Simulation summary

PBEsol+SOC run on MnAgGa2 (P4/mmm) finished: net magnetization = 0.54 Bohr magnetons per atom
evGW0@r2SCAN run on In3Al3P2As4 (P3m1) finished: calculated lowest direct band-gap energy E_dir = 1.478 eV, median optical transition energy = 4.947 eV
HSE12s run on SrCoCuZn (R3m) finished: DOS within ~0.2 eV of EF = 0.462 states/eV per atom, near-EF spin polarization = -15.80 %, maximum local spin moment = 2.035 μ_B
r2SCAN+D3(BJ) run on C4H9NO4Se (Pc), external pressure of 3 GPa finished: CBM effective mass = 1.96 m_0
PET-OMat-S (machine-learned potential) run on Nd2Ru2Al2C (C2/m) finished: lowest zone-center optical phonon frequency (negative if imaginary) = 95.09 cm-1
WC run on ZrVCu2Si4 (P4mm) (remark: doubtful: it includes the strain energy of another functional's geometry) finished: formation energy per atom = -0.46 eV per atom
LDA run on ordered YSc0.5In0.5N2 (C2/m) (remark: doubtful: it includes the strain energy of another functional's geometry) finished: formation energy per atom = -1.58 eV per atom
MACE-MPA-0 (machine-learned potential) run on BaSrCrSnO6 (F-43m), +3% biaxial strain parallel to (001) finished: volume = 13.7 A^3/atom
MS-PBEl run on TiCo2IrSi5 (P3m1) finished: DOS within ~0.2 eV of EF = 0.494 states/eV per atom
HSE06+D3 run on CH2Br2 (C2/c) (remark: doubtful) finished: hole conductivity effective mass (directional harmonic mean) = 2.764 m_0
LDA run on Mg2SnZnO4 (P2/m), external pressure of 8 GPa finished: calculated band gap = 0.47 eV
optB88-vdW run on CaPdAl2Ge (I4mm) finished: formation energy per atom = -0.72 eV per atom
PET-OMAD-S (machine-learned potential) run on BaNbAs2 (R-3m) finished: GH = 43.34 GPa, Young's modulus (Voigt–Reuss–Hill average) = 110.0 GPa, c11 = 127.3 GPa, c12 = 36.48 GPa, c13 = 63.63 GPa, c33 = 139.2 GPa
HSE06 run on scheelite gadolinium orthoarsenate finished: calculated band gap = 5.90 eV
r2SCAN+D3(BJ) run on Hf3PtSe8 (P-3m1), -4.5% biaxial strain in the (0001) plane finished: total energy per atom referenced to zero strain = 53.60 meV/atom, average in-plane stress (tensile positive) = -8.204 GPa
r²SCAN run on ScAgIn2 (P4/mmm), P4/mmm order with 33% unlike pairs finished: DOS within ~0.4 eV of EF = 0.524 states/eV per atom
GGA-PBEsol run on Sn9Si2C (P3m1), uniaxial [1-100] strain of -2.4% finished: volume = 28.5 A^3/atom
r²SCAN run on wurtzite-stannite Cu2ZnGeS4 (Pmn21), +1.6% uniaxial strain along [010] finished: hole conductivity effective mass (directional harmonic mean) = 0.532 m_0, total energy per atom referenced to zero strain = 1.337 meV/atom, axial stress under uniaxial loading (tensile positive) = 1.595 GPa
r²SCAN run on InGa5P2Sb4 (P3m1), +0.75% biaxial strain parallel to (0001) finished: lattice constant a = 4.244 Å, unit-cell parameter c = 20.93 Å, theoretical density = 5.150 g cm⁻³, nearest-neighbor distance averaged over all atoms = 2.547 Å, distance from phosphorus to the closest atom in its first coordination shell = 2.375 Å, d_max from P to its first coordination shell = 2.544 Å
r2SCAN+rVV10 run on SiSb4Te7 (P-3m1), -1.2% biaxial strain parallel to (0001) finished: calculated band gap = 0.25 eV
PET-OMAD-S (machine-learned potential) run on NaGeSb (P63mc) (remark: without LO-TO splitting) finished: highest-frequency Γ mode without LO–TO splitting = 218 cm-1
LDA run on LiAlSe2 (lithium aluminum selenide) (Aem2) finished: volume = 22.3 A^3/atom
TASK run on Ba2LaRuO6 (R-3) finished: maximum local spin moment = 2.177 μ_B; vs experiment: Ba2LaRuO6 (P-1): ordered moment = 1.96 μB (powder, for Ru, neutron diffraction)
LDA run on Sr2MnWO6 (P21/c) (remark: not the ground state) finished: maximum local spin moment = 4.324 μ_B; vs experiment: ordered moment = 4.54 μB (for Mn, 2.4 K, neutron powder diffraction)